formula, space group, theory, result, measured
BaSrHf2N4, P4mm, G0W0 with spin-orbit coupling, computed band gap 2.50 eV, -
KMn2O4, C2/m, DFT-PBE, volume 13.4 Å³/atom, -
PbSb2O6-type MnSb2O6, -, DFT-HSE06, computed least direct gap 2.84 eV, "MnSb2O6 (P321): band gap 1.78 eV (nanostructure, photoacoustic spectroscopy)"
K2NiF4-type Sr2TiO4, -, r2SCAN+rVV10, density 5.06 g/cm³; energy above competing phases -10 meV/atom; cohesive energy 6.30 eV/atom, density 4.7 g/cm³